When Ti4ZrC4 (space group I4/m) is calculated with r2SCAN meta-GGA, the electronic DOS in a window of about ±0.2 eV centered on the Fermi energy is 0.278 states/eV per atom.
When Ni2AgCu5 (space group Pmm2) (-2% uniaxial strain along [100]) is calculated with HSE06 hybrid DFT, the electronic DOS in a window of about ±0.2 eV centered on the Fermi energy is 0.311 states/eV per atom, the E_strain is 2.104 meV atom⁻¹ and the longitudinal stress in uniaxial tension (+) or compression (−) is -2.417 GPa.
When monoclinic Nb2Ta2Ti2C3 (space group C2/m) (-0.75% uniaxial deformation along [100]) is calculated with TASK, the electronic DOS in a window of about ±0.2 eV centered on the Fermi energy is 0.401 states/eV per atom.
We ran DFT (PBEsol) on monoclinic Al4CuRu (space group C2/m) (+3% uniaxial deformation along [100]) and found that its electronic DOS in a window of about ±0.2 eV centered on the Fermi energy is 0.241 states/eV per atom, its E_strain is 5.900 meV atom⁻¹ and its longitudinal stress in uniaxial tension (+) or compression (−) is 4.183 GPa.
When tetragonal GaNi2Co (space group P4/mmm) is calculated with DFT (PBEsol), the electronic DOS in a window of about ±0.2 eV centered on the Fermi energy is 1.075 states/eV per atom, the ⟨vF⟩ is 2.078 10⁵ m/s, the spin polarization ratio near the Fermi energy is -68.85 % and the largest on-site spin moment is 1.231 Bohr magnetons.
We ran r2SCAN meta-GGA on tetragonal PtIrLaSi2 (space group P4/nmm) and found that its electronic DOS in a window of about ±0.2 eV centered on the Fermi energy is 0.306 states/eV per atom, its isotropic shear modulus μ (Hill approximation) is 87.43 GPa, its VRH Young's modulus is 223.1 GPa, its elastic stiffness coefficient c11 is 288.5 GPa, its elastic stiffness coefficient c12 is 107.1 GPa and its elastic stiffness coefficient c13 is 115.4 GPa.
When tetragonal AgAu2Sb (space group P4/mmm) is calculated with WC, the electronic DOS in a window of about ±0.2 eV centered on the Fermi energy is 0.386 states/eV per atom.
We ran MS-B86bl on orthorhombic PdNiSe2 (space group Pnnm) and found that its electronic DOS in a window of about ±0.2 eV centered on the Fermi energy is 0.510 states/eV per atom.
We ran MS-B86bl on tetragonal Cd6ZnBa (space group P4/mmm) ((110) in-plane biaxial strain of +1%) and found that its electronic DOS in a window of about ±0.2 eV centered on the Fermi energy is 0.466 states/eV per atom.
When orthorhombic CrLaC2 (space group Amm2) (at p = 8 GPa) is calculated with BLYP, the electronic DOS in a window of about ±0.2 eV centered on the Fermi energy is 0.375 states/eV per atom, the ⟨vF⟩ is 2.322 10⁵ m/s, the spin polarization ratio near the Fermi energy is 0.31 % and the largest on-site spin moment is 1.323 Bohr magnetons.
When Mg2NiAg (space group Fm-3m) is calculated with DFT-LDA, the electronic DOS in a window of about ±0.2 eV centered on the Fermi energy is 0.408 states/eV per atom, the ⟨vF⟩ is 8.225 10⁵ m/s, the isotropic shear modulus μ (Hill approximation) is 38.72 GPa, the VRH Young's modulus is 102.6 GPa, the elastic stiffness coefficient c11 is 117.5 GPa and the elastic stiffness coefficient c12 is 87.26 GPa.
When Mg2ZrCu (space group I4/mmm) is calculated with WC, the electronic DOS in a window of about ±0.2 eV centered on the Fermi energy is 0.495 states/eV per atom.
We ran HISS on D03-ordered AlFe3 (-2.4% uniaxial deformation along [111]) (remark: doubtful: the cells may be in different spin or electronic states, so their differences needn't come from the stated change) and found that its electronic DOS in a window of about ±0.2 eV centered on the Fermi energy is 0.290 states/eV per atom, its spin polarization ratio near the Fermi energy is -22.31 %, its largest on-site spin moment is 3.059 Bohr magnetons, its E_strain is -69.83 meV atom⁻¹ and its longitudinal stress in uniaxial tension (+) or compression (−) is -2.089 GPa. Experimentally, unstrained AlFe3 (Fm-3m) has an ordered moment of 2.18 μB (for Fe).
When cubic CuScSr2O6 (space group Fm-3m) (in the Sr2ScAuO6 lattice) is calculated with vdW-DF, the electronic DOS in a window of about ±0.2 eV centered on the Fermi energy is 0.703 states/eV per atom.
When orthorhombic Mo3W2Ta3 (space group Immm) (+2.4% uniaxial deformation along [010]) is calculated with DFT (PBEsol), the electronic DOS in a window of about ±0.2 eV centered on the Fermi energy is 0.469 states/eV per atom, the E_strain is 8.211 meV atom⁻¹ and the longitudinal stress in uniaxial tension (+) or compression (−) is 6.654 GPa.
We ran r2SCAN-L on Mn2B2Al MAB phase and found that its electronic DOS in a window of about ±0.2 eV centered on the Fermi energy is 0.410 states/eV per atom, its spin polarization ratio near the Fermi energy is 35.50 % and its largest on-site spin moment is 0.454 Bohr magnetons. Measurements on it find an ordered moment of 0.71 μB (for Mn, at 1.6 K, by neutron diffraction).